Crystal  Symmetry  System  Method  Remark  Result  experiment
wurtzite CdS  -  biaxial ε∥ = +1.5%, (0001) plane  GGA-PBEsol  doubtful  average ε∞ 6.470; n∞ (orientational average) 2.544  unstrained CdS (P63mc): refractive index = 2.5 (average index); unstrained CdS (wurtzite, P63mc): electronic permittivity = 5.4
zinc-blende GaN  -  at p = 2 GPa  GGA-PBE  -  average ε∞ 5.854  GaN (zinc blende, F-43m) at ambient pressure: electronic permittivity = 5.35 (single crystal, 300 K)
2H-SiC  P63mc  -  GGA-PBE  -  average ε∞ 7.019; n∞ (orientational average) 2.649; signed birefringence (nε − nω) 0.069  electronic permittivity = 6.84 (2H, along c), refractive index = 2.6686 (2H, at 500 nm); SiC (phase not stated): size of the birefringence = 0.043 (visible)
Cs₂AgSbCl₆ double perovskite  -  biaxial ε∥ = -1%, (110) plane  GGA-PBEsol  -  average ε∞ 4.888; n∞ (orientational average) 2.211  -
HAlO₂  No. 31  at p = 10 GPa  PBE+D3(BJ)  -  average ε∞ 3.197; n∞ (orientational average) 1.788  HAlO2 (phase not stated) at ambient pressure: refractive index = 1.65 (at 589 nm, mean index; made by steam hydration of Al2O3; neither diaspore nor boehmite)
LiHS  No. 26  uniaxial strain ∥ [010]: -3%  GGA-PBEsol  -  average ε∞ 3.342; n∞ (orientational average) 1.828  -
ordered Si₀.₅Ge₀.₅  No. 187  -  r²SCAN  doubtful  average ε∞ 12.77  -
CuP2  P21/c  +2.4% uniaxial strain along [010]  GGA-PBEsol  doubtful  average ε∞ 17.63; n∞ (orientational average) 4.199  CuP2 (monoclinic, P21/c): electronic permittivity = 10.5 (film, 300 K, spectroscopic ellipsometry)
CdZnSSe  Pmm2  +0.8% uniaxial strain along [001]  GGA-PBE  doubtful  average ε∞ 6.977; n∞ (orientational average) 2.642  -
zinc-blende AlSb  -  -  GGA-PBE  doubtful  average ε∞ 12.04; n∞ (orientational average) 3.470  electronic permittivity = 10.24 (zincblende, from refractive index), refractive index = 3.4 (zincblende, 300 K)
Sc4GaN5  R-3m  -  GGA-PBEsol  doubtful  average ε∞ 10.78; n∞ (orientational average) 3.284  -
AuCu₃OS  No. 160  -  GGA-PBE  doubtful  average ε∞ 8.623; n∞ (orientational average) 2.937  -